MACE-MPA-0 (machine-learned potential) run on CrVSe4 (space group Imma, No. 74) (remark: without LO-TO splitting) finished: top zone-centre optical mode = 237 1/cm
PBE run on ZnGaS2Cl (space group P2/m, No. 10) (remark: without LO-TO splitting) finished: top zone-centre optical mode = 374 1/cm
LDA run on WZ AlAs, ε_biax = +3% in the (0001) plane, all other strains zero (remark: without LO-TO splitting) finished: top zone-centre optical mode = 343 1/cm; vs expt.: unstrained AlAs (zinc blende, F-43m): highest zone-centre phonon = 363 cm⁻¹ (Raman)
r2SCAN run on ordered Hf0.25Ti0.75 (space group P4/mmm, No. 123), +6.75% [110]/[001] shear strain (remark: without LO-TO splitting) finished: top zone-centre optical mode = 227 1/cm
PBEsol run on ZrSi2N4 (space group R3m, No. 160) (remark: without LO-TO splitting) finished: top zone-centre optical mode = 918 1/cm
r2SCAN run on Na3OCl (space group Pm-3m, No. 221) (remark: without LO-TO splitting) finished: top zone-centre optical mode = 421 1/cm
PBE run on zinc blende BN, +1.2% uniaxial strain parallel to [110] (remark: without LO-TO splitting) finished: top zone-centre optical mode = 1029 1/cm; vs expt.: unstrained BN (zinc blende (cubic), F-43m): highest zone-centre phonon = 1056 cm⁻¹ (Raman scattering)
PET-MAD-S 1.6 (machine-learned potential) run on Ga2AlAs2Sb (space group I-4m2, No. 119), -0.5% (001) biaxial strain (remark: without LO-TO splitting) finished: top zone-centre optical mode = 363 1/cm